[r²SCANh] half-Heusler TiNiSn in F-43m: computed Eg^dir = 1.80 eV
[MS2] KNbO3 in Pm-3m: length of lattice vector a = 3.995 Å [expt.: a = 4.023 Å (cubic)]
[revPBE+D3] cubic CaZrO3 in Pm-3m: computed Eg = 3.4 eV
[BEEF-vdW] orthorhombic Ba2Cu3O7Y: net magnetic moment μ = 0.0 μ_B/atom
[B3LYP] fluorite CaF2: enthalpy of formation = -4.3 eV per atom [expt.: formation enthalpy -1215 kJ/mol (298.15 K)]
[revPBE+D3] cubic pyrochlore AgO3Sb: length of lattice vector a = 10.358 Å [expt.: a = 10.27 Å (powder X-ray diffraction)]
[PBE+D3] anti-CdCl2-type CY2: enthalpy of formation = -0.3 eV per atom
[r²SCAN] ZrSe3 in P21/m: length of lattice vector a = 5.481 Å, b lattice parameter = 3.777 Å, c-axis length = 9.739 Å [expt.: a = 5.411, b = 3.749, c = 9.44 Å (on the paper's own axes)]
[r²SCAN] C15 ZrCo2 in Fd-3m: local spin moment on Zr = 0.35 μB, local spin moment on Co = 1.39 μB
[vdW-DF3-opt2] GeLi2O3 in Cmc2_1, No. 36: length of lattice vector a = 9.605 Å, b lattice parameter = 5.461 Å, c-axis length = 4.882 Å [expt.: a = 9.634, b = 5.481, c = 4.843 Å (diffraction, on the paper's own axes)]
[OFR2] orthorhombic BeSiN2 in Pna21: C33 = 513 GPa, C44 = 154 GPa, C66 = 182 GPa
[HSEsol] Ba2ZnSi2O7 in C2/c: ε(0) = 9 [expt.: static permittivity 7 (polycrystal, microwave measurement)]